{"compound": "silver metaborate", "space_group": "C2/m", "method": "r2SCAN+rVV10", "E_form [eV/atom]": -1.64}
{"compound": "FrPtClF5", "space_group": "Cm", "method": "DFT-r2SCAN", "E_form [eV/atom]": -1.76}
{"compound": "Au2Bi2O2SSe", "space_group": "P4mm", "method": "BEEF-vdW", "E_form [eV/atom]": -0.54}
{"compound": "magnesium hafnium nitride MgHfN2", "space_group": "P3m1", "method": "RPA@r2SCAN", "E_form [eV/atom]": -1.49}
{"compound": "thallium zinc rhodium iodide TlZnRhI6", "space_group": "P312", "method": "PET-MAD-S 1.6 (machine-learned potential)", "E_form [eV/atom]": -0.64}
{"compound": "ordered In0.5Ga0.5MoO4", "space_group": "P-3m1", "method": "DFT-r2SCAN", "E_form [eV/atom]": -1.94}
{"compound": "Ti2TaSn intermetallic", "space_group": "Fm-3m", "method": "DFT-PBEsol", "E_form [eV/atom]": -0.25}
{"compound": "ScSbV2O8", "space_group": "P2", "method": "DFT-PBEsol", "E_form [eV/atom]": -2.35}
{"compound": "Hf3CN2", "space_group": "I4/mmm", "method": "DFT-HSE06", "remark": "doubtful: it includes the strain energy of another functional's geometry", "E_form [eV/atom]": -1.59}
{"compound": "NbMoSe2Te2", "space_group": "P3m1", "method": "vdW-DF", "remark": "doubtful", "E_form [eV/atom]": -0.48}
{"compound": "silver manganese lead telluride Ag2MnPbTe4", "space_group": "I-42m", "method": "SevenNet-l3i5 (machine-learned potential)", "E_form [eV/atom]": -0.13}
{"compound": "magnesium titanium trioxide", "space_group": "Cmcm", "measured": "MgTiO3 (R-3): formation enthalpy -1570 kJ/mol (298 K, Kubaschewski's thermochemical tables)", "method": "DFT-PBEsol", "E_form [eV/atom]": -2.92}
{"compound": "strontium disilicide", "space_group": "P63/mmc", "measured": "SrSi2 (I41/amd): formation enthalpy -120.9 kJ/mol, or -0.4177 eV/atom (298 K, Knudsen effusion mass spectrometry and weight loss)", "method": "r2SCAN+SOC", "E_form [eV/atom]": -0.39}
{"compound": "SrCuPtGa2 intermetallic", "space_group": "I-4m2", "method": "PET-OMat-S (machine-learned potential)", "E_form [eV/atom]": -0.54}
{"compound": "ordered HfSSe0.5Te0.5", "space_group": "P3m1", "method": "LAK", "remark": "doubtful: it includes the strain energy of another functional's geometry", "E_form [eV/atom]": -1.49}
{"compound": "Ag2GaBTe3Se", "space_group": "P1", "method": "vdW-DF3-opt2", "remark": "doubtful: it includes the strain energy of another functional's geometry", "E_form [eV/atom]": -0.05}
{"compound": "In4SbBi3", "space_group": "P-43m", "method": "DFT-r2SCAN", "E_form [eV/atom]": -0.12}
{"compound": "BeZnIBr3", "space_group": "P1", "method": "LAK", "remark": "doubtful: it includes the strain energy of another functional's geometry", "E_form [eV/atom]": -1.14}
{"compound": "LaYC4", "space_group": "Cmmm", "method": "DFT-PBEsol", "E_form [eV/atom]": -0.14}
{"compound": "Cd4Te3O", "space_group": "P-43m", "method": "DFT-r2SCAN", "E_form [eV/atom]": -0.59}
{"compound": "Pt3Au2", "space_group": "P-3m1", "method": "PET-OMAD-S (machine-learned potential)", "E_form [eV/atom]": 0.05}
{"compound": "Fe2PbO4", "space_group": "Fd-3m", "method": "DFT (LDA)", "remark": "not the ground state; doubtful: it includes the strain energy of another functional's geometry", "E_form [eV/atom]": -1.27}
{"compound": "CeTaSbO", "space_group": "P4/nmm", "method": "TM", "E_form [eV/atom]": -1.73}
{"compound": "magnesium vanadium oxide Mg5VO6", "space_group": "C2/m", "method": "DFT (LDA)", "E_form [eV/atom]": -3.01}
{"compound": "BaZnSiGe2", "space_group": "I4mm", "method": "DFT-PBEsol", "E_form [eV/atom]": -0.35}
{"compound": "B2PSb", "space_group": "Pmc21", "method": "DFT-HSE06", "E_form [eV/atom]": 0.01}
{"compound": "Pb5SnTe6", "space_group": "C2/m", "method": "DFT-PBEsol", "E_form [eV/atom]": -0.36}
{"compound": "ordered MgMnSi0.75Ge0.25", "space_group": "I4mm", "method": "SCAN", "remark": "not the ground state; doubtful: it includes the strain energy of another functional's geometry", "E_form [eV/atom]": -0.25}
{"compound": "ordered Mg1.5Zn0.5SiO4", "space_group": "P-3m1", "method": "DFT-r2SCAN", "E_form [eV/atom]": -2.78}
{"compound": "Ru5Ni intermetallic", "space_group": "P-6m2", "method": "DFT-PBEsol", "E_form [eV/atom]": 0.05}
{"compound": "ordered In0.5Ga0.5P0.5As0.5", "space_group": "Pmc21", "method": "DFT-PBEsol", "E_form [eV/atom]": -0.26}
{"compound": "Ca3Ag intermetallic", "space_group": "Pm-3m", "method": "DFT-PBEsol", "E_form [eV/atom]": -0.03}